Simulation summary

formula	space group	system	experimental value	method	computed lowest direct bandgap [eV]
ordered W$_{0.5}$Mo$_{0.5}$S$_2$	Pm, No. 6	-	W0.5Mo0.5S2 (alloy, 2H, P63/mmc): smallest direct gap = 1.94 eV (80 K, reflectance spectroscopy)	GFN1-xTB (tight binding)	1.758
Lu2ScAlO6	R-3	-	-	DFT-PBEsol	4.184
HfWO5	Pm	+1.5% uniaxial strain along [100]	-	DFT (LDA)	0.926
CaCdCo$_4$O$_8$	F-43m, No. 216	at 10 GPa	-	DFT-HSE06	3.799
GaP	-	with the lattice vectors of GaAs	unstrained GaP (F-43m): smallest direct gap = 2.9 eV (300 K)	PBE+D3(BJ)	0.834
CaTiO3	Pm-3m	on the lattice of SrTiO3	unstrained CaTiO3 (orthorhombic perovskite, Pnma): smallest direct gap = 3.5 eV (Gamma-Gamma, approximate)	HSE03	3.598
ordered Rb$_{0.5}$Na$_{0.5}$PbBr$_3$	P4/mmm, No. 123	-	-	HSEsol	1.728
MgO	-	-	band gap = 7.67 eV (rocksalt, direct)	GW (G0W0@PBE)	6.850
zinc-blende AlP	F-43m	on the lattice of GaP	unstrained AlP (zincblende, F-43m): smallest direct gap = 3.62 eV (300 K, excitonic gap, photoluminescence)	GW (G0W0@PBE)	4.382
N$_2$SrTi	P4/nmm, No. 129	at 20 GPa	N2SrTi (P4/nmm) at ambient pressure: band gap = 1.63 eV (polycrystal, optical absorption edge)	GW (G0W0@PBE)	1.651
InO$_6$Sc$_3$	Cm, No. 8	with the lattice vectors of InGa$_3$O$_6$	-	SCAN	4.669
monoclinic BaBiO3	C2/m	-2.4% biaxial strain in the (010) plane	-	DFT-r2SCAN	1.247
ordered InGa$_{0.5}$Al$_{0.5}$O$_3$	R3, No. 146	+2% strain applied along the [0001] axis	-	HSE06@PBE	3.776
As$_3$Cd$_4$Cs	P4/mmm, No. 123	-	-	DFT-PBE	0.220
PtS$_2$	-	free-standing 2D crystal, with the lattice vectors of PtSe$_2$	-	HSEsol	2.210
AlGa$_2$In$_3$N$_6$	P3m1, No. 156	-	-	PBE0@PBE	1.960
ferroelectric LiNbO3	R3c	-1% uniaxial strain along [1-100]	unstrained LiNbO3 (R3c): smallest direct gap = 4.3 eV (single crystal, 298 K, direct transition)	DFT-PBEsol	3.495
HgS	P63mc	started as P63mc (form 1)	HgS (hexagonal, P3121): band gap = 2.0 eV (300 K)	DFT-HSE06	0.433
GaTe	-	free-standing 2D crystal, +3% in-plane uniaxial strain perpendicular to the shortest lattice vector	-	DFT-r2SCAN	1.985
anti-Ruddlesden–Popper As$_2$Ca$_4$O	I4/mmm, No. 139	+2% strain applied along the [001] axis	-	TPSS	1.483
MgHgZnTe3	P3m1	-	-	PBE0@PBE	1.732
GaN$_3$Sc$_2$	I4/mmm, No. 139	with the lattice vectors of Sc$_2$InN$_3$	-	DFT (LDA)	0.449
half-Heusler LiNZn	-	(110) biaxial strain, ε$_∥$ = +1.6%, ε$_⊥$ = 0	unstrained LiNZn (F-43m): band gap = 1.98 eV (photoacoustic spectroscopy)	GW (G0W0@PBE)	1.187
CdCN2	R-3m	-	-	HSE06@PBE	3.566